Mg$_2$O$_8$P$_2$Sr in R$\bar{3}$, #148 by r2SCAN+D3(BJ) => formation energy per atom -2.98 eV atom⁻¹
AlB$_2$Ga$_2$N$_5$ in Imm2, #44, at 4 GPa by SCAN => theoretical VBM–CBM gap 3.42 eV
AsRhSe in P2$_1$3, #198, under biaxial strain of +1.5% in the (111) plane by r2SCAN => lowest zone-center optical phonon frequency (negative if imaginary) 125.7 1/cm, orientationally averaged electronic relative permittivity ε$_r$,∞ 19.23, static refractive index n(0) averaged over directions 4.385
TiIn4N5 in I-4m2 by HSE06 => density of states within about 0.2 eV of the Fermi energy 0.143 states/eV per atom
AlCo$_5$Ta$_2$ in C222, #21, uniaxially strained by -1.2% along [100] by PBEsol (remark: without LO-TO splitting) => highest optical phonon frequency at Γ 388 1/cm
Cu$_5$Ti in Cmmm, #65 by r2SCAN+SOC => formation energy per atom 0.01 eV atom⁻¹
Al$_2$CuIr in Cmme, #67 by r2SCAN => lattice parameter a 5.070 Å, cell length b 8.055 Å, cell parameter along the c axis 5.206 Å, density 9.677 g/cm³, mean NN distance 2.542 Å [lab value: a = 5.065 Å (X-ray powder diffraction, on the paper's own axes)]
Al$_3$CoNiPt in P4mm, #99 by rSCAN (remark: doubtful: it includes the strain energy of another functional's geometry) => formation energy per atom -0.73 eV atom⁻¹